With LAK, we obtain for TiSnS4 in Imma (+1% uniaxial strain along [010]) a calculated band gap Eg of 0.40 eV. With PBE, we obtain for rhombohedral O₆Pb₂SnTi in R3m, No. 160 (biaxially strained by -2% in the (0001) plane) a calculated band gap Eg of 2.65 eV. With r²SCAN, we obtain for orthorhombic O₄TaV in Cmmm, No. 65 (+2.4% uniaxial strain parallel to [001]) a calculated band gap Eg of 0.00 eV. With HSE06+D3(BJ)-ATM, we obtain for rhombohedral CdSeTeZn in R3m, No. 160 (biaxially strained by -2.4% in the (10-10) plane) a calculated band gap Eg of 1.54 eV. Calculations on monoclinic CdHg₂Se₃ in C2, No. 5 with PBE0@PBE yield a calculated band gap Eg of 1.81 eV. Calculations on cubic PdPtSi in F-43m, No. 216 (cell parameters taken from PtCoSi) with PBEsol yield a calculated band gap Eg of 0.00 eV. Measurements on MgGeN2 (Pna21) find a band gap of 4.28 eV (film, optical transmittance). With LDA, we obtain for rhombohedral MgGeN₂ (magnesium germanium nitride) in R3m, No. 160 (biaxially strained by +2% in the (0001) plane) a calculated band gap Eg of 0.00 eV. When AlGaO3 (alloy, R-3c) is measured, the band gap is 6.45 eV (film, XPS energy-loss onset). With HSE06@PBE, we obtain for rhombohedral AlGaO₃ in R32, No. 155 a calculated band gap Eg of 5.48 eV. With PBE+rVV10L, we obtain for orthorhombic Bi₄Nb₃Ta in Pmm2, No. 25 (at 6 GPa) a calculated band gap Eg of 0.00 eV. Calculations on cubic BiCl₆K₃ in Fm-3m, No. 225 with LDA yield a calculated band gap Eg of 3.75 eV. In the lab, GaSe (P63/mmc) shows a band gap of 2.0 eV. Calculations on 2H beta-gallium selenide with LDA yield a calculated band gap Eg of 0.75 eV. Calculations on monoclinic AsB₆N₅ in Cm, No. 8 (at 8 GPa) with HSE06@PBE yield a calculated band gap Eg of 1.32 eV. Calculations on trigonal Co₅Ni₄Pd in P3m1, No. 156 with LDA yield a calculated band gap Eg of 0.00 eV. In experiments on Si0.5Ge0.5 (alloy, amorphous), the optical gap is 1.43 eV (film, hydrogenated a-Si,Ge:H, about 50 at.% Ge, magnetron sputtered, Tauc plot). Calculations on orthorhombic GeSi in Imm2, No. 44 with r2SCAN+rVV10 yield a calculated band gap Eg of 0.61 eV. With PBE0@PBE, we obtain for tetragonal Cl₃HRb₄ in P4/mmm, No. 123 (biaxially strained by -1% in the (100) plane) a calculated band gap Eg of 5.07 eV. With LDA, we obtain for SnSi6C7 in R3m a calculated band gap Eg of 0.70 eV. With revPBE, we obtain for GeSiO4 in Cmmm (+1% biaxial strain in the (100) plane) a calculated band gap Eg of 2.88 eV. In experiments on unstrained C (diamond, Fd-3m), the band gap is 5.4 eV (300 K). Calculations on orthorhombic C (carbon) in Fmmm, No. 69 (+1% uniaxial strain parallel to [100]) with optB88-vdW yield a calculated band gap Eg of 0.00 eV. With rev-vdW-DF2, we obtain for hexagonal GaPd₂ in P-62m, No. 189 (cell parameters taken from Ag₂Ga) a calculated band gap Eg of 0.00 eV. With LDA, we obtain for B3 titanium carbide (cell parameters taken from TaC) a calculated band gap Eg of 0.40 eV. Calculations on TaMoCSi in R3m (-0.8% biaxial strain in the (0001) plane) with r²SCAN yield a calculated band gap Eg of 0.00 eV. With HSE06, we obtain for orthorhombic BaO₆PbTi₂ in Pmm2, No. 25 (biaxially strained by -1.5% in the (100) plane) a calculated band gap Eg of 3.62 eV. Calculations on rhombohedral AlInO₄Zn in R3m, No. 160 with HSEsol yield a calculated band gap Eg of 3.54 eV. With PBE, we obtain for rhombohedral CSiTaV in R3m, No. 160 (biaxially strained by +1.5% in the (0001) plane) a calculated band gap Eg of 0.00 eV.